* WO$_{2}$, two-dimensional structure: DFT (LDA) calculated smallest direct gap 1.926 eV
* Ta2O5 (Cmmm), started as Cmmm: PBE0@PBE calculated smallest direct gap 5.189 eV [measured: Ta2O5 (Amm2): band gap = 4.0 eV (powder, diffuse reflectance)]
* KLaNb$_{2}$O$_{6}$ (P4/mmm), +5.4% shear strain between [001] and [100]: DFT-r2SCAN density of states within about 0.2 eV of the Fermi level 0.288 states/eV per atom, energy relative to the unstrained cell 7.917 meV/atom, shear stress 3.664 GPa
* TaZr2TiO8 (C2/m): MACE-MPA-0 (machine-learned potential) shear modulus (Hill average) 86.05 GPa, Young's modulus (Hill average) 225.6 GPa
* Ti$_{2}$TaWAl$_{8}$ (Imm2): PET-OMat-S (machine-learned potential) lowest optical phonon at the zone centre (negative if imaginary) 100.5 cm⁻¹
* ordered Al$_{0.5}$Ga$_{0.5}$P (P$\bar{4}$m2): DFT-PBEsol hole mass (harmonic mean over directions) 0.285 m_e
* Cs$_{2}$LiGaH$_{4}$F$_{2}$ (C2/m): GLLB-SC hole mass (harmonic mean over directions) 1.367 m_e
* GaS (R$\bar{3}$m), -2% uniaxial strain along [1-100]: PET-MAD-S 1.6+D3(BJ) (machine-learned potential) lowest optical phonon at the zone centre (negative if imaginary) 74.68 cm⁻¹
* RuNiSi$_{2}$ (P2$_{1}$): LAK calculated band gap 0.00 eV
* Mg$_{3}$SeTe$_{2}$ (P6$_{3}$mc): DFT-PBE bulk modulus 37 GPa
* Pt3Ni4Ge3Si (P3m1), +1.6% biaxial strain in the (0001) plane: MACE-MPA-0 (machine-learned potential) energy relative to the unstrained cell 2.260 meV/atom, mean in-plane stress, positive in tension 1.624 GPa
* HfMo$_{2}$Se$_{6}$ (P$\bar{3}$m1): rev-vdW-DF2 volume 21.4 Å³ per atom
* AuPAsCl (R3m): DFT-PBE calculated band gap 0.00 eV
* Co (Fm$\bar{3}$m): DFT-PBE volume 10.9 Å³ per atom [measured: volume = 11.13 Å³/atom (291 K, diffraction)]
* CaPbZr$_{2}$O$_{6}$ (Amm2): DFT (LDA) calculated band gap 3.15 eV
* In$_{3}$Cu$_{5}$O$_{4}$ (C2/m), at 5 GPa: DFT-PBEsol density of states within about 0.4 eV of the Fermi level 0.145 states/eV per atom